Computed values

intermetallic Ag₂In₂GaSn₃ (C222) (+2% (100) biaxial strain, out-of-plane dimension fixed) was studied in HSEsol (remark: doubtful: it relaxed to a cell whose proportions differ from the given one's by over 8%), where its density of states within about 0.2 eV of the Fermi level equals 0.336 states/eV per atom, its energy relative to the unstrained cell equals 6.773 meV/atom and its mean in-plane stress, positive in tension equals 2.346 GPa. Within PET-OMat-S (machine-learned potential), sodium chromate(VI) (Na₂CrO₄) (R3̄) (+0.5% isotropic strain within the (0001) plane) is found to have an energy relative to the unstrained cell of 0.085 meV/atom and a mean in-plane stress, positive in tension of 0.176 GPa. intermetallic CeCo₂Al₃ (P6/mmm) was studied in DFT (PBEsol), where its volume equals 16 Å³/atom. Within DFT-LDA, γ-gallium monoselenide (uniaxial strain ∥ [11̄00]: +1.6%) is found to have a volume of 24 Å³/atom. In experiments on unstrained GaSe (P63/mmc), the volume is 24.13 Å³/atom (diffraction). Within HSE06 hybrid DFT, xenotime-type scandium(III) phosphate (uniaxial strain ∥ [100]: +0.8%) is found to have a calculated smallest direct gap of 6.952 eV. Within DFT (PBEsol), MoCo2Pt (P4/mmm) is found to have a volume of 12 Å³/atom. intermetallic V₅Al (C2/m) was studied in DFT (PBEsol), where its bulk modulus equals 176 GPa. Within HSE06 hybrid DFT, TiSn3O8 (Immm) (-1% biaxial strain in the (001) plane) is found to have a longest distance from Ti to its first shell of neighbours of 1.972 Å and a strain normal to the (001) plane of 0.397 %. Within LAK, intermetallic V₈Al (Immm) is found to have a density of states within about 0.2 eV of the Fermi level of 1.236 states/eV per atom. Within HSE06 hybrid DFT, intermetallic Pt₄Ni₃ (R3) (ferromagnetic order) is found to have a density of states within about 0.4 eV of the Fermi level of 0.416 states/eV per atom, a spin polarisation near the Fermi level of -31.54 % and a largest spin moment on one atom of 1.321 μB. lithium silver aluminum selenide (LiAgAl₂Se₄) (I4̄2m) was studied in LDA (VWN) (remark: doubtful), where its hole mass (harmonic mean over directions) equals 0.852 m_e. Within HSE06 hybrid DFT, Cs₂NaCoC₆N₆ (Fm3̄m) (+3.6% isotropic strain within the (001) plane) is found to have a density of 2.398 g/cm³, a mean distance to the nearest neighbour of 1.629 Å, a shortest distance from Cs to its first shell of neighbours of 3.928 Å, a longest distance from Cs to its first shell of neighbours of 4.100 Å and a strain normal to the (001) plane of -1.175 %. ruthenium bismuth oxide (Ru₂BiO₆) (P3̄1m) was studied in OFR2, where its volume equals 12 Å³/atom. lithium zinc aluminum oxide (LiZn₂AlO₄) (I4̄2m) was studied in r2SCAN meta-GGA, where its formation energy equals -2.3 eV/atom. UNiSb (P63/mmc) was studied in DFT-LDA, where its net magnetic moment equals 0.6 μB/atom. Within PET-OMat-S+D3(BJ) (machine-learned potential), C₈H₆N₂S₆ (P2₁/c) (under an applied pressure of 0.5 GPa) is found to have a volume of 13 Å³/atom. In experiments on C8H6N2S6 (P21/c) at ambient pressure, the volume is 13.60 Å³/atom (150 K, diffraction). ordered Al₀.₅Ga₀.₅ (Cmcm) was studied in DFT (PBEsol), where its formation energy equals 0.1 eV/atom. Within PET-OMat-S (machine-learned potential), NpRu2 (Fd-3m) is found to have a formation energy of 0.0 eV/atom. barium lithium hydride (LiBaH₃) (Pm3̄m) was studied in HSE06@PBE, where its calculated band gap equals 3.3 eV. Within r2SCAN meta-GGA, barium chromium fluoride (BaCrF₆) (Fm3̄m) (remark: doubtful: the run may have ended in a false, metastable or unconverged electronic or spin state) is found to have a density of states within about 0.2 eV of the Fermi level of 1.008 states/eV per atom and a spin polarisation near the Fermi level of 100 %. C₃H₆MoN₂O₆ (P2₁/m) was studied in GW (G0W0@r2SCAN), where its calculated smallest direct gap equals 5.506 eV. Within DFT-LDA, ZrNbCAs (P3̄m1) (15% unlike-species pairs, P3̄m1 ordering) is found to have a calculated band gap of 0.0 eV. Within vdW-DF-C09, FePd2Ni (P2/m) (at 12 GPa) is found to have a density of states within about 0.2 eV of the Fermi level of 0.941 states/eV per atom, a mean Fermi velocity of 3.075 10⁵ m/s, a spin polarisation near the Fermi level of -69.63 % and a largest spin moment on one atom of 2.918 μB. lithium gallium manganese oxide (LiGaMn₂O₆) (R3) (AFM, alternating (0001) planes) was studied in r2SCAN meta-GGA, where its largest spin moment on one atom equals 2.751 μB and its energy relative to the ferromagnetic start equals 11.75 meV per Mn atom. Within PET-MAD-S 1.6 (machine-learned potential), B3Al5As3Sb5 (R3m) is found to have a formation energy of 0.0 eV/atom. Within PET-OMAD-S (machine-learned potential), intermetallic TiMo₆ (Fmmm) is found to have a formation energy of 0.0 eV/atom. Within MACE-MPA-0 (machine-learned potential), intermetallic Sc₃Au₄ (I4/mmm) (at the lattice parameters of Sc₃Cu₄) is found to have a shear modulus (Hill average) of 69.72 GPa, a Young's modulus (Hill average) of 190.6 GPa, an elastic constant C11 of 283.3 GPa, an elastic constant C12 of 226.4 GPa, an elastic constant C13 of 208.3 GPa and an elastic constant C33 of 288.5 GPa. Within TM, intermetallic IrNiCuAl₂ (P3m1) (under an applied pressure of 3 GPa) is found to have a density of states within about 0.2 eV of the Fermi level of 0.454 states/eV per atom. intermetallic Ta₈Co (I4/mmm) was studied in HSE06 hybrid DFT, where its formation energy equals 0.0 eV/atom. Within r2SCAN meta-GGA, intermetallic NbCo₃NiAg (R3m) is found to have a density of states within about 0.4 eV of the Fermi level of 0.809 states/eV per atom, a spin polarisation near the Fermi level of -36.20 % and a largest spin moment on one atom of 1.657 μB. intermetallic HfPdAgAl (P4̄2m) was studied in DFT (PBEsol) (remark: doubtful), where its energy relative to the F-43m order equals 1.851 meV/atom. Within optB88-vdW, intermetallic MgCoIrSn (F4̄3m) (at the lattice parameters of MgRuIrSn) is found to have a net magnetic moment of 0.1 μB/atom.